crystal  symmetry  system  measured  functional  calculated widest DOS gap near the Fermi level E_F [eV]  calculated ε(lowest unoccupied) − ε(highest occupied) [eV]
Na2PdC2  P-3m1  silver on the palladium site (AgPd), 1 out of 6  undoped Na2PdC2 (P-3m1): smallest direct gap = 2.09 eV (powder, diffuse reflectance)  AM05  0.753  0.000